At the DFT (PBE) level, NaBeAs [P63/mmc] shows a mean atomic volume of 19 A^3/atom. Experimentally, it has a volume of 18.85 Å³/atom (diffraction).

According to DFT (PBE), Na4SiO4 [P-1] (-3% uniaxial strain along [010]) has a mean atomic volume of 13 A^3/atom. In the lab, unstrained Na4SiO4 (P-1) shows a volume of 12.71 Å³/atom (diffraction).

According to MACE-MPA-0 (machine-learned potential), Pt6ZnSi [P4/mmm] has a mean atomic volume of 15 A^3/atom.

According to DFT (PBEsol), Cd2MgSe3 [P3m1] (+1.5% uniaxial strain along [1-100]) has a mean atomic volume of 27 A^3/atom.

At the DFT (PBE) level, Cd4SeTe3 [P3m1] (-1% biaxial strain in the (0001) plane) shows a mean atomic volume of 34 A^3/atom.

According to PET-MAD-S 1.6 (machine-learned potential), LiAu3 [I4/mmm] has a mean atomic volume of 17 A^3/atom. Measurements on LiAu3 (Pm-3m) find a volume of 15.68 Å³/atom (diffraction).

According to SevenNet-l3i5 (machine-learned potential), Na2CoGeO4 [Pmn21] (+1% biaxial strain in the (100) plane) has a mean atomic volume of 14 A^3/atom. Experiment gives unstrained Na2CoGeO4 (Pc) a volume of 13.38 Å³/atom (diffraction).

According to DFT (PBEsol), ZrGeO4 [P4/nbm] has a mean atomic volume of 10 A^3/atom. As measured, ZrGeO4 (I41/a) has a volume of 10.41 Å³/atom (diffraction).

According to DFT (PBE), YGa2 [P6/mmm] has a mean atomic volume of 21 A^3/atom. When it is measured, the volume is 21.10 Å³/atom (diffraction).

At the DFT (PBEsol) level, RuGe [Pm-3m] (+1.2% uniaxial strain along [001]) shows a mean atomic volume of 14 A^3/atom.

At the PET-MAD-S 1.6 (machine-learned potential) level, ZrTa7Si8 [Pmmm] shows a mean atomic volume of 16 A^3/atom.

At the DFT (PBE) level, PbSn4Se5 [I4/mmm] (+1.2% uniaxial strain along [100]) shows a mean atomic volume of 28 A^3/atom.

At the DFT (PBEsol) level, cubic perovskite SrFeO3 [Pm-3m] (spins alternating (111) planes) shows a mean atomic volume of 11 A^3/atom.

At the DFT (PBEsol) level, HfZr2N3 [P-6m2] (+0.5% biaxial strain in the (0001) plane) shows a mean atomic volume of 12 A^3/atom.

At the EAM (force field) level, Fe2Pt3Pd3 [P4mm] (-1.5% biaxial strain in the (001) plane) shows a mean atomic volume of 14 A^3/atom.

At the rev-vdW-DF2 level, CuGaSeTe [I4mm] shows a mean atomic volume of 21 A^3/atom.